Compound & Symmetry & System & experiment & Functional & Volume [Å³/atom] \\
\hline
indium monobismuthide & Fm$\bar{3}$m, no. 225 & - & InBi (P4/nmm): volume 29.88 Å³/atom (diffraction) & PET-OMAD-S (machine-learned potential) & 29.7 \\
PdNi2Si2 & I4/mmm & at 4 GPa & - & DFT (PBEsol) & 12.5 \\
Zr2NiGeSi & C2/m & - & - & hybrid DFT (HSE06) & 16.3 \\
Ni$_2$Sc$_3$Si$_3$ & Cmcm, no. 63 & - & volume 15.80 Å³/atom (diffraction) & DFT (PBE) & 15.8 \\
TaCs3O4 & No. 121 & - & - & DFT (r2SCAN) & 27.7 \\
GaInAl2Se2S2 & No. 1 & - & - & HSE06+D3 & 26.2 \\
BiSn$_3$InPd$_3$ & Pmm2, no. 25 & at 4.5 GPa & - & DFT (PBEsol) & 20.6 \\
α-mercury(II) sulfide & - & at 1 GPa & HgS (P3221) at ambient pressure: volume 23.55 Å³/atom (diffraction) & HSE06+D3 & 24.0 \\